First-principles data

In experiments on InCuS2 (I-42d), the formation enthalpy is -222 kJ/mol (give or take 0.034, from 902 to 1,110 K, by Knudsen-cell mass spectrometry). When roquesite (InCuS2) is calculated with DFT-PBEsol, the formation enthalpy is -0.51 eV atom⁻¹.

When hexagonal antiperovskite Ba3NSb (P63/mmc) is calculated with DFT-HSE06, the V/N is 33.3 A^3/atom.